{"compound": "HfO4Sn", "space_group": "Cmmm", "method": "DFT (PBE)", "computed smallest direct gap [eV]": 2.378}
{"compound": "CaGeSi(11-20) slab", "space_group": "R3m", "system": "7.8 Å thick film", "method": "PET-OMat-S (machine-learned potential)", "surface energy [J/m2]": 0.88}
{"compound": "CuPt-ordered In0.5Al0.5P(11-20) slab", "system": "8.1 Å thick film", "method": "hybrid DFT (HSE06)", "computed band gap [eV]": 2.19, "expt.": "In0.5Al0.5P (alloy, F-43m): smallest direct gap = 2.69 eV (film, 5 K)"}
{"compound": "Mg6SbAs3", "space_group": "R-3m", "method": "DFT (r2SCAN)", "remark": "doubtful: the cell and its end members may not have kept one structure", "energy of mixing from Mg3As2 and Mg3Sb2 in the Pn-3m structure [meV/atom]": 5.411}
{"compound": "GaS3Sc", "space_group": "P3m1", "system": "ultrathin sheet, 3L", "method": "PBE+D3(BJ)", "mean distance to the nearest neighbour [Å]": 2.354, "height between the outermost atoms [Å]": 24.08, "mean spacing of the layers [Å]": 9.014}
{"compound": "K3Nb2O9Ta", "space_group": "P4mm", "system": "neutral oxygen vacancy (site 5 of 6), cell size N_atoms = 30", "method": "DFT (PBE)", "remark": "doubtful: the moment doesn't fit the electron count, so bands are partly filled on this k-mesh", "net spin moment of the cell [μB]": 1.067, "largest spin moment on one atom [μB]": 0.160}
{"compound": "Cd4OS3", "space_group": "Pm-3m", "method": "DFT (LDA)", "volume [Å³/atom]": 17.5}
{"compound": "La2N4O3Si3(100) slab", "space_group": "P-42_1m", "system": "3.9 Å thick film", "method": "DFT (PBE)", "surface energy [J/m2]": 1.58}
{"compound": "15R-SiC", "space_group": "R3m", "system": "N substituting for C (site 1 of 5), 1 in 20", "method": "DFT (PBE)", "lattice constant a [Å]": 3.091, "lattice constant c [Å]": 37.87, "mean distance from the doped site to its 4 nearest neighbours [Å]": 1.928, "change in volume per atom [%]": -0.517}
{"compound": "AlInN2", "space_group": "P4/mmm", "method": "DFT (r2SCAN)", "remark": "doubtful: the cell and its end members may not have kept one structure", "energy of mixing from AlN and InN in the Fm-3m structure [meV/atom]": 322.6}
{"compound": "As2Br2PtTa", "space_group": "Pm", "system": "ultrathin sheet, thickness 1 layer", "method": "PBE+D3(BJ)", "density of states within about 0.2 eV of the Fermi level [states/eV per atom]": 0.489}
{"compound": "HfTi3O8", "space_group": "Immm", "system": "neutral O vacancy (site 1 of 3), 36-atom cell", "method": "rSCAN", "computed widest gap near the Fermi level [eV]": 2.826, "computed gap between filled and empty levels [eV]": 0.000}
{"compound": "CCrN2Nb2", "space_group": "Immm", "method": "SevenNet-l3i5 (machine-learned potential)", "shear modulus (Hill average) [GPa]": 84.81, "Young's modulus (Hill average) [GPa]": 223.5, "Poisson's ratio (Hill average)": 0.318, "longitudinal speed of sound in a polycrystal [km/s]": 6.547, "transverse speed of sound in a polycrystal [km/s]": 3.385, "elastic Debye temperature [K]": 517.1}
{"compound": "Ga3SSe2", "space_group": "Cm", "method": "PET-MAD-S 1.6+D3(BJ) (machine-learned potential)", "formation energy [eV/atom]": -0.73}
{"compound": "dhcp cobalt metal(0001) slab", "space_group": "P6_3/mmc", "system": "14.1 Å thick film", "method": "DFT (PBE)", "density of states within about 0.2 eV of the Fermi level [states/eV per atom]": 0.900, "spin polarisation near the Fermi level [%]": -66.01, "largest spin moment on one atom [μB]": 1.712}
{"compound": "ordered In0.5Ga0.5Se", "space_group": "Cm", "system": "ultrathin sheet, thickness 1 layer", "method": "PBE+D3(BJ)", "cleavage energy [J/m2]": 0.29}
{"compound": "WS2", "space_group": "P63/mmc", "system": "sheet, 4 layers", "method": "PBE+D3(BJ)", "ionization potential [eV]": 5.08, "expt.": "WS2 (R3m): ionisation energy = 5.74 eV (film, 1 layer)"}
{"compound": "ordered Hf0.5Zr0.5C(11-20) slab", "space_group": "P-6m2", "system": "5.0 Å thick film", "method": "PW91", "remark": "doubtful", "density of states within about 0.2 eV of the Fermi level [states/eV per atom]": 0.536}
{"compound": "F3LaLuN3Y2", "space_group": "Pm", "method": "DFT (PBE)", "mean distance from La to its 7 nearest neighbours [Å]": 2.464, "mean distance from Lu to its 7 nearest neighbours [Å]": 2.404}
{"compound": "AuCu5", "system": "film with its surfaces parallel to the (001) planes, ~13 Å slab cut parallel to {111} of the cubic parent structure, with Zn occupying the outermost Cu sites", "method": "DFT (PBEsol)", "work function [eV]": 4.58}
{"compound": "cuprite (red copper oxide)", "system": "(111)-oriented surface, 9.8 Å thick film", "method": "DFT (PBEsol)", "mean distance to the nearest neighbour [Å]": 1.829, "distance between the film's outermost nuclei [Å]": 8.679, "shortest distance between two atoms [Å]": 1.806}
{"compound": "ordered Ga1.5Al0.5S3(010) slab", "space_group": "Cm", "system": "3.7 Å thick film", "method": "DFT (PBE)", "electron affinity [eV]": 4.30}
{"compound": "ordered In0.2Ga0.8As(100) slab", "space_group": "Imm2", "system": "8.3 Å thick film", "method": "hybrid DFT (HSE06)", "computed smallest direct gap [eV]": 1.711, "expt.": "In0.2Ga0.8As (alloy, F-43m): band gap = 1.13 eV (film, 300 K, direct; epitaxial single crystal on (100) GaAs, n = 1e17-1e18 cm-3, electroreflectance)"}
{"compound": "B2 AlCo", "space_group": "Pm-3m", "method": "DFT (PBE)", "remark": "doubtful: the cell and its end members may not have kept one structure", "energy of mixing from Al and Co in the Fm-3m structure [meV/atom]": -593.3}